Computed values

1. BaS₂ [Immm, no. 71], biaxial ε_∥ = +2.4%, (010) plane: MACE-MPA-0+D3(BJ) (machine-learned potential) (remark: without LO-TO splitting) highest optical phonon frequency at Γ 457 cm^-1; vs lab value: BaS2 (C2/c): highest zone-centre phonon = 474 cm⁻¹ (nanostructure, Raman)